First-principles data

We ran LDA on Cd2Zn2Se3Te in C2 and found that its V/N is 25.3 Å3/atom. We ran PBEsol on LaTiAs in P4/nmm and found that its V/N is 21.8 Å3/atom. When CsSrCO<sub>3</sub>F in P-6m2 (+1.5% isotropic strain within the (11-20) plane) is calculated with PBEsol+D3(BJ), the energy relative to the unstrained structure is 1.523 meV per atom and the ⟨σ<sub>∥</sub>⟩ (tension positive) is 1.422 GPa. When Ba<sub>2</sub>V<sub>2</sub>Se<sub>2</sub>OF<sub>2</sub> in I4/mmm is calculated with AM05 (remark: not the ground state), the DOS within ~0.2 eV of E<sub>F</sub> is 0.524 states/eV per atom, the degree of spin polarisation around E<sub>F</sub> is 26.16 % and the highest spin magnetic moment among all atomic sites is 1.307 μB. When Sn4SSe3 in Pmmm (on the lattice of Pb4SSe3) is calculated with PBEsol, the lowest optical phonon frequency at Γ (imaginary shown as negative) is -107.2 cm-1. We ran HSE06 on GeSn5C2 in R3m and found that its computed electronic band gap is 0.00 eV. When In2GaAlP4 in P3m1 is calculated with PET-MAD-S 1.6 (machine-learned potential), the lowest optical phonon frequency at Γ (imaginary shown as negative) is 48.98 cm-1. When HfZrGe2O8 in Cm (at 10 GPa) is calculated with SevenNet-l3i5 (machine-learned potential), the V/N is 12.0 Å3/atom. When ordered BiSBr<sub>0.5</sub>I<sub>0.5</sub> in Pmm2 is calculated with LDA (remark: doubtful: it relaxed to a cell whose proportions differ from the given one's by over 8%), the V/N is 30.9 Å3/atom. We ran r2SCAN on 2H-tantalum(IV) sulfide and found that its DOS within ~0.2 eV of E<sub>F</sub> is 0.766 states/eV per atom. When Sn<sub>4</sub>S<sub>3</sub>O<sub>3</sub> in Cm is calculated with r²SCAN+rVV10, the directionally averaged hole effective mass (harmonic mean) is 0.980 m_e and the Γ-point frequency of the computational cell's topmost phonon branch is 569.0 cm-1. When Mg<sub>6</sub>Se<sub>5</sub>O in P31m is calculated with r²SCAN-L, the ΔE<sub>f</sub> is -1.57 eV per atom. We ran HSE06 on Al<sub>5</sub>P<sub>2</sub>AsBi<sub>2</sub> in C2 and found that its V/N is 24.9 Å3/atom. When MgSc<sub>2</sub>Pd<sub>3</sub> in P4/mmm (under uniaxial strain of +3.6% in the [110] direction) is calculated with PET-OMat-S (machine-learned potential), the energy relative to the unstrained structure is 6.680 meV per atom and the uniaxial stress (tension positive) is 3.398 GPa. When Ba<sub>2</sub>Mn<sub>2</sub>FeCoP<sub>4</sub> in C222 is calculated with r²SCAN+rVV10 (remark: doubtful: the cells may be in different spin or electronic states, so their differences needn't come from the stated change), the V/N is 17.8 Å3/atom. When YRh in P2<sub>1</sub>/m is calculated with BLYP, the V/N is 22.4 Å3/atom. Experiment gives YRh (Pm-3m) a volume of 19.77 Å³/atom (diffraction). When Hf<sub>2</sub>ZrTa<sub>3</sub>Mn<sub>6</sub> in Cmmm is calculated with PBEsol (remark: doubtful: it relaxed to a cell whose proportions differ from the given one's by over 8%), the V/N is 14.5 Å3/atom. We ran PBEsol on scandium orthoaluminate in Pmn2<sub>1</sub> (remark: doubtful) and found that its directionally averaged hole effective mass (harmonic mean) is 2.433 m_e. We ran Stillinger-Weber (force field) on ordered Cd<sub>0.5</sub>Hg<sub>0.25</sub>Zn<sub>0.25</sub>Se in R3m and found that its single-crystal elastic constant C44 is 22.52 GPa, its isotropic Poisson ratio (VRH) is 0.296, its polycrystalline longitudinal sound velocity is 3.811 km s⁻¹, its polycrystalline transverse sound velocity is 2.052 km s⁻¹ and its θ<sub>D</sub> from elastic constants is 229.0 K. We ran SCAN on La<sub>2</sub>Au in P-3m1 and found that its V/N is 34.7 Å3/atom. We ran PBEsol on Co<sub>2</sub>PdNi<sub>2</sub> in C2/m and found that its DOS within ~0.2 eV of E<sub>F</sub> is 1.143 states/eV per atom, its degree of spin polarisation around E<sub>F</sub> is -72.69 %, its Voigt–Reuss–Hill shear modulus is 99.18 GPa, its Young's modulus E in the Hill approximation is 259.2 GPa, its highest spin magnetic moment among all atomic sites is 1.790 μB and its isotropic Poisson ratio (VRH) is 0.307. We ran HSE06 on ordered GeSe<sub>0.25</sub>Te<sub>0.75</sub> in Cmmm (remark: without LO-TO splitting) and found that its highest phonon wavenumber at q = 0 (without LO–TO splitting) is 180 cm-1. When Ba<sub>2</sub>Zn<sub>2</sub>SiAl in P-6m2 is calculated with HSEsol, the DOS within ~0.2 eV of E<sub>F</sub> is 0.436 states/eV per atom. When LiHfPtGa in F-43m is calculated with PBEsol (remark: without LO-TO splitting), the highest phonon wavenumber at q = 0 (without LO–TO splitting) is 393 cm-1.